DFT results

PBEsol run on TaSTe (No. 119) (remark: doubtful) finished: density of states within about 0.4 eV of the Fermi energy = 0.631 states/eV per atom
rVV10 run on 2H-TaS2, two-dimensional crystal, 4-layer slab finished: workfunction = 6.1 eV; vs measured: TaS2 (P63/mmc): work function = 5.6 eV
PBEsol run on ordered In0.75Ga0.25P0.5As0.5 (No. 156), neutral vacant As site (next to 1 Ga and 3 In), 32-atom supercell, elemental reference states (remark: doubtful) finished: formation enthalpy = 2.1 eV
r²SCAN run on Cs2TeBr3Cl3 (Fmm2) finished: me* = 0.51 m0
r²SCAN run on Au5CuSn6 (P-3m1), (10-10) surface, 7.5 Å film finished: workfunction = 4.3 eV
HSEsol run on TiPtSi (No. 62), (010) surface plane, 9.4 Å thick finished: theoretical E_gap = 0.0 eV
SevenNet-l3i5+D3(BJ) (machine-learned potential) run on BaCaZr2O6 (I-42m) finished: V/N = 14 A^3/atom
PBE run on cubic ZrOS finished: V/N = 16 A^3/atom; vs measured: volume = 15.40 Å³/atom (diffraction)